{"formula": "Ba2HfSe4", "sg": "P21/m", "case": "Lu substituting for Hf, 1 in 4", "xc": "HSE06", "calculated largest energy gap near the Fermi level [eV]": 2.439, "calculated gap between the highest occupied and lowest unoccupied levels [eV]": 0.000}
{"formula": "GaS", "sg": "Pnnm, No. 58", "case": "neutral vacancy on the sulfur sublattice, 64-atom supercell", "observed": "undoped GaS (beta, hexagonal layered, P63/mmc): band gap 2.62 eV (single crystal, 10 K, optical transmission)", "xc": "PBEsol", "calculated largest energy gap near the Fermi level [eV]": 1.319, "calculated gap between the highest occupied and lowest unoccupied levels [eV]": 1.319}
{"formula": "CsNaTlBi", "sg": "R3m, No. 160", "case": "tin at the bismuth position, 1/8 substitution", "xc": "HSE06", "calculated largest energy gap near the Fermi level [eV]": 0.227, "calculated gap between the highest occupied and lowest unoccupied levels [eV]": 0.000, "total spin moment ms of the cell [Bohr magnetons]": 1, "largest atomic spin magnetic moment [Bohr magnetons]": 0.287}
{"formula": "MoSSe", "sg": "P3m1", "observed": "MoSSe (Janus 1H monolayer, P3m1): optical gap 1.75 eV (monolayer, 77 K, photoluminescence)", "xc": "HSE06+D3(BJ)", "calculated largest energy gap near the Fermi level [eV]": 0.965, "calculated gap between the highest occupied and lowest unoccupied levels [eV]": 0.965}
{"formula": "In3Ga2AlAs6", "sg": "C2, No. 5", "xc": "HSE06", "calculated largest energy gap near the Fermi level [eV]": 0.906, "calculated gap between the highest occupied and lowest unoccupied levels [eV]": 0.906}
{"formula": "rocksalt KCl", "case": "neutral vacancy on the chlorine sublattice, 32-atom supercell", "observed": "undoped KCl (rock-salt, Fm-3m): band gap 8.5 eV (approximate)", "xc": "HSE06", "calculated largest energy gap near the Fermi level [eV]": 4.849, "calculated gap between the highest occupied and lowest unoccupied levels [eV]": 0.728, "total spin moment ms of the cell [Bohr magnetons]": 1, "largest atomic spin magnetic moment [Bohr magnetons]": 0.015}
{"formula": "In2AlP3", "sg": "C2, No. 5", "case": "tin at the indium position (site 2 of 3), 1/16 substitution", "xc": "HSE06", "calculated largest energy gap near the Fermi level [eV]": 1.976, "calculated gap between the highest occupied and lowest unoccupied levels [eV]": 0.000}
{"formula": "ilmenite-type ZnSiO3", "sg": "R-3, No. 148", "case": "indium at the silicon position, 1/8 substitution", "xc": "DD-RSH-CAM", "calculated largest energy gap near the Fermi level [eV]": 5.361, "calculated gap between the highest occupied and lowest unoccupied levels [eV]": 0.000, "total spin moment ms of the cell [Bohr magnetons]": 1, "largest atomic spin magnetic moment [Bohr magnetons]": 0.161}
{"formula": "baddeleyite (ZrO2)", "case": "lead at the zirconium position, 1/8 substitution", "observed": "undoped ZrO2 (P21/c): band gap 5.5 eV", "xc": "PBEsol", "calculated largest energy gap near the Fermi level [eV]": 2.301, "calculated gap between the highest occupied and lowest unoccupied levels [eV]": 2.301}
{"formula": "BeO", "sg": "P42/mnm, No. 136", "case": "rhodium at the beryllium position, 1/16 substitution", "observed": "undoped BeO (P63mc): band gap 10.59 eV (ground-state structure, not zinc-blende)", "xc": "mBJ", "calculated largest energy gap near the Fermi level [eV]": 2.834, "calculated gap between the highest occupied and lowest unoccupied levels [eV]": 2.834}
{"formula": "beta-V2O5", "sg": "P21/m, No. 11", "observed": "V2O5 (Pmmn): band gap 2.17 eV", "xc": "GW (G0W0 from r2SCAN)", "calculated largest energy gap near the Fermi level [eV]": 2.881, "calculated gap between the highest occupied and lowest unoccupied levels [eV]": 2.881}
{"formula": "HgP2", "sg": "Pna21", "case": "Cd substituting for Hg, 25% Cd", "xc": "HSE06", "calculated largest energy gap near the Fermi level [eV]": 1.915, "calculated gap between the highest occupied and lowest unoccupied levels [eV]": 1.915}